Calculated properties

orthorhombic Hf1 O8 Ti1 Zr2 in Amm2
functional: HSEsol
computed band gap: 4.36 eV

monoclinic Al5 As6 In2 P1 in Cm
functional: DFT (PBE)
volume: 24.7 Å³/atom

HfMoN2 in P-3m1, +1% biaxial strain in the (11-20) plane
functional: DFT (PBE)
strain normal to the (11-20) plane: -0.673 %

NaCl-type SrO
functional: SevenNet-l3i5+D3(BJ) (machine-learned potential)
longitudinal speed of sound in a polycrystal: 5.702 km/s
transverse speed of sound in a polycrystal: 3.387 km/s
elastic Debye temperature: 432.8 K
experimental value: longitudinal speed of sound = 5.771 km/s (rock salt, single crystal, 298 K, Hill average from single-crystal constants, ultrasonic pulse), transverse speed of sound = 3.43 km/s (rock salt, single crystal, 300 K, Hill average from single-crystal constants, ultrasonic pulse), Debye temperature = 438.1 K (rock salt, 298 K, from elastic constants, Hill average of single-crystal elastic constants, ultrasonic pulse)

rutile SnO2 in P4_2/mnm, (001)-plane biaxial strain: -0.8%
functional: DFT (PBEsol)
volume: 12.1 Å³/atom
experimental value: unstrained SnO2 (P42/mnm): volume = 11.97 Å³/atom (diffraction)

Sn4S5Se3 in P3m1, -1.5% biaxial strain in the (0001) plane, other dimensions held
functional: PBE+D3(BJ)
remark: doubtful: the gap is so narrow that the bands may be inverted
hole mass (harmonic mean over directions): 0.560 m_e

monoclinic Fe2 Mn1 Ni1 in P2/m
functional: DFT (PBE)
remark: not the ground state
formation energy: 0.10 eV/atom

rhombohedral Bi1 Ga1 In2 Se6 in R3
functional: SevenNet-0 (machine-learned potential)
volume: 26.9 Å³/atom

TaVWN3 in Amm2, at 6 GPa
functional: optB86b-vdW
density of states within about 0.2 eV of the Fermi level: 0.408 states/eV per atom

hexagonal C1 Er1 In1 Nb1 in P6_3mc
functional: DFT (r2SCAN)
net magnetic moment: 0.75 μB/atom

rhombohedral Mn1 O1 in R-3m, ε_[11-20] = -1%, uniaxial
functional: PET-OMat-S (machine-learned potential)
volume: 11.5 Å³/atom
experimental value: unstrained Mn1 O1 (Fm-3m): volume = 10.96 Å³/atom (diffraction)

tetragonal Hf2 Nb1 O8 V1 in I-4
functional: AM05
largest spin moment on one atom: 1.433 μB